Simulation summary

compound	space group	case	method	remark	result	measured
antiperovskite BInSc3	-	-	GGA-PBE	without LO-TO splitting	highest Γ-point phonon frequency 442 cm-1	-
ordered In0.75Ga0.25Te	-	2D form	HSE06@PBE	-	theoretical energy band gap 1.8 eV	-
trigonal HfO6Sn2	P-3m1, trigonal	-	GGA-PBEsol	-	ρ_calc 8.690 g/cm³; nearest-neighbor distance averaged over all atoms 2.176 Å; cell length a 3.528 Å; cell parameter along the c axis 9.075 Å; average of the 8 shortest interatomic distances from the Sn site 2.203 Å	-
Fe3GaC	Pm-3m	-	GGA-PBEsol	-	formation energy -0.1 eV per atom	-
tetragonal Ba5Ge3H	I4/mcm, tetragonal	-	PET-OMAD-S (machine-learned potential)	-	lowest q = 0 optical phonon frequency ν_opt (minus sign if imaginary) -29.45 cm-1	-
tetragonal ordered Na0.5Li0.5H	P4/mmm, tetragonal	-	PET-OMAD-S+D3(BJ) (machine-learned potential)	-	elastic modulus C44 26.03 GPa; Poisson's ratio ν_H in the Hill approximation 0.140; polycrystalline P-wave velocity 7.219 km/s; speed of sound (shear waves, polycrystal) 4.673 km/s; elastic Debye temperature θ_D 703.4 K	-
tetragonal ordered Rb0.5K0.5Cl	P4/mmm, tetragonal	under uniaxial strain of +1% in the [100] direction	r²SCAN	-	static dielectric constant ε_0 5	-
orthorhombic HfO2	Pbcn, orthorhombic	-	r²SCAN+rVV10	-	atomic volume 12 Å3/atom	HfO2 (P21/c): volume 11.53 Å³/atom (diffraction)
cubic Ag	Im-3m, cubic	-	DFT-LDA	-	density of states N(E) averaged over approximately E_F ± 0.2 eV 0.268 states/eV per atom; average Fermi velocity 14.14 10⁵ m/s; elastic modulus C11 130.2 GPa; elastic modulus C12 137.9 GPa; elastic modulus C44 82.67 GPa	-
delta3-MoN	-	(0001) biaxial strain, ε = +1.5%	PET-OMat-S (machine-learned potential)	-	strain energy 7.123 meV atom⁻¹; average of the two in-plane principal stresses (tension taken as positive) 7.388 GPa	-
orthorhombic MoS8Sn2Ta	Pmm2, orthorhombic	(010) biaxial strain, ε = +0.5%	r²SCAN+D3(BJ)	-	atomic volume 21 Å3/atom	-
In3Ga2P3As2	Imm2	-	GGA-PBE	doubtful: the gap is so narrow that the bands may be crossed or inverted	theoretical energy band gap 0.0 eV	-
tetragonal Br2Cs4F3Rb	P4/mmm, tetragonal	-	GGA-PBEsol	-	m_h* (harmonic average over directions) 1.240 m_e	-
trigonal ordered In0.375Al0.625Sb	P3m1, trigonal	-	GGA-PBEsol	doubtful: the gap is so narrow that the bands may be inverted	m_h* (harmonic average over directions) 0.126 m_e	-
cubic ScTe	Fm-3m, cubic	in the unit cell of ScSe	GGA-PBEsol	-	nearest-neighbor distance averaged over all atoms 2.701 Å; average of the 6 shortest interatomic distances from the Te site 2.701 Å	-
monoclinic CPb2Si	Cm, monoclinic	-	r²SCAN	-	formation energy 0.5 eV per atom	-
alpha-MoO3	Pnma, orthorhombic	-	rev-vdW-DF2	-	energy relative to the P21/m phase -0.07 meV atom⁻¹	-
rhombohedral N5Nb3Zr2	R-3m, rhombohedral	-	GGA-PBE	-	cell length a 3.181 Å; cell parameter along the c axis 38.67 Å; ρ_calc 7.808 g/cm³; nearest-neighbor distance averaged over all atoms 2.234 Å	-
orthorhombic CuLaO4Y	Aem2, orthorhombic	-	GGA-PBE	-	longest La bond length in the first coordination shell 2.896 Å	-
vacancy-ordered double perovskite Br6Cs2Sn	Fm-3m, cubic	-	GGA-PBEsol	-	atomic volume 35 Å3/atom	-
cinnabar-type HgSe	-	(10-10) biaxial strain, ε = +1.5%	GGA-PBEsol	doubtful	average ε_∞ 13.39; orientationally averaged refractive index in the long-wavelength limit 3.659	unstrained HgSe (F-43m): refractive index 3.46 (at 589 nm); unstrained HgSe (zincblende, F-43m): electronic permittivity 15.9
monoclinic Hf2N4NbZr	P2/m, monoclinic	(001) biaxial strain, ε = +2.4%	GGA-PBE	-	longest Hf bond length in the first coordination shell 2.259 Å; relative change in the (001) interplanar spacing -2.146 %	-
PtNi	R-3m	-	PW91	-	magnetic moment 0.5 Bohr magnetons per atom	Ni0.5Pt0.5 (alloy, Fm-3m): saturation moment per atom 0.22 μB (average moment per atom)
SiGe7	Cm	-	GFN1-xTB (tight binding)	-	atomic volume 24 Å3/atom	-